First-principles data

1. Zr₆C₅ (C2/m): HSE06 calculated band-gap energy 0.00 eV
2. SrAl2O4 (Pnma), on the lattice of CaAl2O4: DD-r2SCANH calculated band-gap energy 7.96 eV; vs measured: unstrained SrAl2O4 (P21): optical gap = 6.5 eV (onset of fundamental absorption in VUV spectra)
3. Rb₂Na₂STe (P4mm): HSE06 calculated band-gap energy 2.78 eV
4. Li₂SiSe₃ (Imm2): SG4 calculated band-gap energy 0.89 eV
5. AgInGeSe₄ (I-4), uniaxial strain ε = +0.5% along [001]: AM05 calculated band-gap energy 0.85 eV; vs measured: unstrained AgInGeSe4 (tetragonal): band gap = 1.58 eV
6. SnGe (Pmna): LDA calculated band-gap energy 0.00 eV
7. MgHg₂S₃ (Cmc2₁): GLLB-SC calculated band-gap energy 1.89 eV
8. zincblende ZnS (F-43m), uniaxial strain ε = +1% along [001]: vdW-DF3-opt1 calculated band-gap energy 1.98 eV; vs measured: unstrained ZnS (β, zincblende, F-43m): band gap = 3.84 eV
9. Cs₂LiRhBr₆ (P-3m1): HSE06 calculated band-gap energy 3.10 eV
10. GaAl₂N₃ (Imm2): HSE06 calculated band-gap energy 4.53 eV; vs measured: GaAl2N3 (alloy, P63mc): band gap = 4.87 eV (film, optical transmittance and reflectance)
11. NSe₂O (P-1), under 0.5 GPa: r2SCAN+D3(BJ) calculated band-gap energy 0.98 eV
12. ScPdPtSn (F-43m): HSE06 calculated band-gap energy 0.00 eV
13. CuAlCOCl4 (P-1): HSE06+D3(BJ) (remark: doubtful: the cell may not be fully relaxed) calculated band-gap energy 5.52 eV
14. Mg₃Zr₂Ru (P4/mmm): optB88-vdW calculated band-gap energy 0.00 eV
15. RbHgInBr₆ (P312): DD-PBE0 calculated band-gap energy 4.48 eV
16. SrSnSeTe (Pmm2): HSE06 calculated band-gap energy 0.74 eV